## intermetallic PtPd2Ni4 [R3m, No. 160], ferromagnetic configuration
TM results
density of states within about 0.4 eV of the Fermi level: 1.163 states/eV per atom
spin polarisation near the Fermi level: -61.84 %
largest spin moment on one atom: 0.848 μB

## chromium zinc oxide CrZnO2 [R-3m, No. 166], in the unit cell of MoZnO2
r2SCAN results
mean distance to the nearest neighbour: 2.051 Å
mean distance from the Cr site to its 6 nearest neighbours: 1.936 Å

## ordered Li0.5Na0.5BiTi2O6 [Amm2, No. 38]
r2SCAN results
volume: 13 Å³ per atom

## SnGe2SeTe2 [Immm]
PBEsol results
energy of formation: -0.2 eV per atom

## SrTa2O6 [P-31m], +2.4% biaxial strain in the (10-10) plane
GLLB-SC results
remark: doubtful
mean electron mass: 2.03 electron masses

## copper indium tin oxide CuInSn2O6 [R3, No. 146], under uniaxial strain of -4.5% in the [0001] direction, other dimensions fixed
r2SCAN results
mean distance to the nearest neighbour: 2.033 Å
shortest distance from Sn to its first shell of neighbours: 2.022 Å
longest distance from Sn to its first shell of neighbours: 2.126 Å

## Zr6CBi [R-3]
LDA results
density of states within about 0.2 eV of the Fermi level: 0.737 states/eV per atom

## tantalum niobium vanadium nitride Ta2Nb2VN5 [P-6m2, No. 187], (0001) in-plane biaxial strain of -3%
PBEsol results
volume: 10 Å³ per atom

## cesium gold phosphide Cs2AuP [Cmcm, No. 63]
PBEsol results
lowest optical phonon at the zone centre (negative if imaginary): 30.78 cm⁻¹

## wurtzite CdSe [P63mc], -2.4% uniaxial strain along [1-100]
OFR2 results
volume: 28 Å³ per atom
observed: unstrained CdSe (P63mc): volume 28.05 Å³/atom (diffraction)

## potassium tin arsenide K2SnAs2 [Ibam, No. 72]
r2SCAN results
remark: doubtful
mean electron mass: 0.19 electron masses

## Co3Ni3GeSi5 [Pmm2]
LDA results
remark: doubtful: it includes the strain energy of another functional's geometry
energy of formation: -0.5 eV per atom

## Ca2LaIn9 [I4/mmm], I4/mmm order with 56% unlike pairs
MACE-MPA-0 (machine-learned potential) results
volume: 27 Å³ per atom

## Na3Ba3As2Bi [P-62m, No. 189], at 3 gigapascals
HSE06 results
computed band gap: 1.4 eV

## InAl2AsSb2 [Cm, No. 8]
PET-OMat-S (machine-learned potential) results
volume: 30 Å³ per atom

## RuAsTe [P21]
DD-RSH-CAM results
computed smallest direct gap: 1.433 eV

## intermetallic BaMgIn3 [I-4m2, No. 119], at 1 gigapascals
r2SCAN results
lattice constant a: 4.795 Å
lattice constant c: 12.51 Å
density: 5.842 g/cm³
mean distance to the nearest neighbour: 3.052 Å
shortest distance from In to its first shell of neighbours: 2.850 Å
longest distance from In to its first shell of neighbours: 2.941 Å

## CdTiSeO6 [P-31c, No. 163]
PET-MAD-S 1.6 (machine-learned potential) results
lowest optical phonon at the zone centre (negative if imaginary): 76.82 cm⁻¹

## Ti4N2O5 [I4cm, No. 108], in the unit cell of Zr4N2O5
HSE06 results
lowest optical phonon at the zone centre (negative if imaginary): -97.25 cm⁻¹

## copper tin telluride Cu2SnTe3 [P21/m, No. 11]
TASK results
density of states within about 0.4 eV of the Fermi level: 0.423 states/eV per atom

## HfZrTiSiSe8 [I-4, No. 82]
AM05 results
volume: 22 Å³ per atom

## europium palladium germanide EuPdGe3 [I4mm, No. 107]
LDA (VWN) results
computed band gap: 0.0 eV

## ordered Al0.5Ga0.5PTe2Se2 [P1, No. 1], -0.5% uniaxial strain parallel to [100]
HSE06 results
computed smallest direct gap: 1.471 eV
energy relative to the unstrained cell: 0.109 meV/atom
uniaxial stress, positive in tension: -0.205 GPa

## Tl2Sc2As2O [I4/mmm, No. 139]
r²SCAN+rVV10 results
computed band gap: 0.0 eV